{"compound": "tetragonal potassium hexafluoroantimonate", "space_group": "P42/mcm, #132", "system": "pressure: 10 GPa", "method": "PBEsol", "atomic volume [A^3/atom]": 13.4}
{"compound": "cubic CaRuO3 (calcium ruthenium trioxide)", "space_group": "Pm-3m, #221", "system": "constrained to the SrRuO3 lattice", "method": "r²SCAN", "magnetic moment [μ_B/atom]": 0.42}
{"compound": "La4Mn3FeSi4", "space_group": "Pmm2", "system": "+1.5% biaxial strain in the (001) plane", "method": "WC", "mean density of states in a window of roughly ±0.4 eV centred on E_F [states/eV per atom]": 0.904, "spin polarization ratio near the Fermi energy [%]": -38.24, "maximum spin magnetic moment on a single atom [μ_B]": 1.865}
{"compound": "monoclinic WNbS4", "space_group": "Cm, #8", "system": "(100) biaxial strain, ε = +2%", "method": "LDA", "mean density of states in a window of roughly ±0.2 eV centred on E_F [states/eV per atom]": 0.426}
{"compound": "trigonal ZrHfS2Se2", "space_group": "P-3m1, #164", "system": "(0001) biaxial strain, ε = -1%", "method": "PBE+D3(BJ)", "unit-cell parameter a [angstrom]": 3.631, "c lattice constant [angstrom]": 11.88, "density ρ [g/cm³]": 6.020, "mean nearest-neighbour distance [angstrom]": 2.606, "shortest S–neighbor distance in the first coordination shell [angstrom]": 2.544, "maximum distance from S to its first-shell neighbors [angstrom]": 2.544}
{"compound": "α-Sn", "space_group": "Fd-3m", "system": "-1.5% biaxial strain in the (001) plane", "method": "GFN1-xTB (tight binding)", "remark": "without LO-TO splitting", "top zone-centre optical mode [cm-1]": 219, "lab value": "Sn (diamond cubic (alpha-Sn), Fd-3m): highest zone-centre phonon 198 cm⁻¹ (film, 300 K, Raman spectroscopy)"}
{"compound": "tetragonal WVO5", "space_group": "I4mm, #107", "method": "PBE", "atomic volume [A^3/atom]": 16.9}
{"compound": "MnFePd6", "space_group": "Fm-3m", "method": "PET-OMat-S (machine-learned potential)", "atomic volume [A^3/atom]": 14.9}